DFT results

formula & space group & system & method & remark & result & observed \\
\hline
ordered Mg0.5Zn0.5Se & #166 & uniaxial strain ε = +1% along [0001] & PBEsol & - & average volume per atom 19.8 Å3/atom & - \\
Ba2ZrSnO6 & P4/mmm & +3.6% biaxial strain in the (110) plane & rigid-ion Morse (force field) & - & average volume per atom 15.2 Å3/atom & - \\
GaAl4P5 & Imm2 & +1% uniaxial strain along [010] & r2SCAN & - & directional harmonic mean hole mass ⟨1/m_h*⟩⁻¹ 0.336 m_e & - \\
orthorhombic BaTiO3 & - & uniaxial strain ε = +1% along [010] & rigid-ion Morse (force field) & doubtful & strain energy per atom 0.910 meV atom⁻¹; longitudinal stress in uniaxial tension (+) or compression (−) 2.248 GPa & - \\
α-GaN & - & [1-100], [0001] shear strain component = +3% & PET-OMat-S (machine-learned potential) & without LO-TO splitting & top zone-centre optical mode 657 cm-1 & unstrained GaN (P63mc): highest zone-centre phonon = 692 cm⁻¹ (300 K, inelastic x-ray scattering) \\
Li8PbO6 & #148 & [1-100], [0001] shear strain component = +2.25% & PBE+D3 & - & calculated direct gap E_g,dir 2.698 eV & - \\
Pb2ZrTiO6 & #38 & - & PBE+U & - & directional harmonic mean hole mass ⟨1/m_h*⟩⁻¹ 0.576 m_e & - \\
Ga2Al2As3Bi & Pm & -0.5% uniaxial strain along [100] & RPBE & - & strain energy per atom 0.173 meV atom⁻¹; longitudinal stress in uniaxial tension (+) or compression (−) -0.411 GPa & - \\
S & #152 & under an applied pressure of 1.5 GPa & PBE+D4 & without LO-TO splitting & top zone-centre optical mode 445 cm-1 & S (Fddd) at ambient pressure: highest zone-centre phonon = 477 cm⁻¹ (the highest of the modes with A_g symmetry, below 20 K, by vibrational spectroscopy) \\
cubic double perovskite Sr2MnWO6 & Fm-3m & - & AM05 & - & magnetization M 0.47 μB per atom & - \\
ordered Ge1.5Si1.5N4 & #146 & (10-10) in-plane biaxial strain of +2.4% & PBE & - & avg. in-plane stress (+ = tension) 10.01 GPa & - \\
Cd2SeTe & P3m1 & +0.8% biaxial strain in the (0001) plane & bond-order (force field) & - & average volume per atom 31.0 Å3/atom & - \\